Computed values

Within QSGW, ordered Ca3Al0.5Ga1.5As4 in P1 is found to have a calculated bandgap of 1.6 eV.
Hg2PbTeSSe in P21 (on the lattice of CdHg2TeSSe) was studied in HSE06, where its calculated bandgap equals 1.5 eV.
In2CdSiN4 in I-42m (at 15 GPa) was studied in GW (G0W0@HSE06), where its calculated bandgap equals 2.2 eV.
Al3Au2IrTi2Hf in Amm2 was studied in r²SCAN, where its calculated bandgap equals 0.0 eV.
Within HSE06, Sn6Si3Ge in R3m (at 1.5 GPa) is found to have a calculated bandgap of 0.2 eV.
FeMn2Ti3 in P4/mmm (-3% biaxial strain in the (001) plane) was studied in r²SCAN (remark: doubtful), where its calculated bandgap equals 0.0 eV.
Bi2Mn2Ba in P-3m1 was studied in HISS (remark: not the ground state; doubtful), where its calculated bandgap equals 0.3 eV.
Within optB88-vdW, RhIr in R-3m is found to have a calculated bandgap of 0.0 eV.
Al2Fe in Fmmm was studied in HISS, where its calculated bandgap equals 0.0 eV.
Within HISS+SOC, Sb2S3 in P21/c (+0.8% biaxial strain in the (010) plane) is found to have a calculated bandgap of 2.6 eV. Measurements on unstrained Sb2S3 (orthorhombic layered stibnite, Pnma) find a band gap of 1.73 eV (single crystal, UV-visible absorption).
Within r²SCAN+SOC, PbAuZr in P-6m2 is found to have a calculated bandgap of 0.0 eV.
Within HSE06, MoGeO2 in R-3m (-3% uniaxial strain along [11-20], other dimensions held) is found to have a calculated bandgap of 0.0 eV.
Within r²SCAN-L, cubic BaFeO3 in Pm-3m (+2.4% biaxial strain in the (111) plane) is found to have a calculated bandgap of 0.0 eV.
BaSrC4 in P-1 was studied in evGW0@r²SCAN, where its calculated bandgap equals 4.4 eV.
BiLi2Rb4Sb in Amm2 (-1.5% uniaxial strain along [001]) was studied in rev-vdW-DF2, where its calculated bandgap equals 0.5 eV.
ScAg2F5 in Immm (at 3 GPa) was studied in HSE12s, where its calculated bandgap equals 3.8 eV.
Within HSE06, Ta6O in C2/m (-1.2% biaxial strain in the (001) plane) is found to have a calculated bandgap of 0.0 eV.
BaSr2BN3 in P4/mmm was studied in r²SCANh, where its calculated bandgap equals 0.9 eV.
Mo2Nb in P4/mmm was studied in HSE06, where its calculated bandgap equals 0.0 eV.
Within HSE06, In2SeS in R3m (on the lattice of Y2SeS) is found to have a calculated bandgap of 0.0 eV.
Within HSE06, Au3Ti2Ca in P4/mmm is found to have a calculated bandgap of 0.0 eV.
Within HISS+SOC, Cs4ZnP2 in R-3m (+1.6% biaxial strain in the (0001) plane, other dimensions held) is found to have a calculated bandgap of 1.6 eV.
BiSbSe2Te in P21/m (at 3 GPa) was studied in BEEF-vdW, where its calculated bandgap equals 0.4 eV. Experiment gives BiSbSe2Te (tetradymite solid solution, R-3m) at ambient pressure a band gap of 0.3 eV (77 K, scanning tunneling spectroscopy).
Cu2AgFrSe2 in C2/m (-1% biaxial strain in the (010) plane) was studied in HSE06, where its calculated bandgap equals 2.7 eV.
Within sX-LDA, BaMg2P2 in I4/mmm is found to have a calculated bandgap of 0.9 eV.
Within HSE06, carobbiite (KF) is found to have a calculated bandgap of 8.1 eV. Measurements on it find a band gap of 10.8 eV.
Within r²SCAN50, TiZnF6 in Fm-3m (-3% biaxial strain in the (001) plane) is found to have a calculated bandgap of 10.8 eV.
HgNa3F6 in R3 was studied in optPBE-vdW (remark: doubtful: a missing or small moment may come from starting with too little spin, or none), where its calculated bandgap equals 0.0 eV.
Within DD-r²SCANH+SOC, Ga2TeS2 in I41md is found to have a calculated bandgap of 3.4 eV.
ilmenite-type CaPbO3 in R-3 was studied in HSE06, where its calculated bandgap equals 2.9 eV.
CuLi2P in F-43m was studied in HSE06, where its calculated bandgap equals 1.9 eV.
VWC in P-3m1 was studied in HSE06, where its calculated bandgap equals 0.0 eV.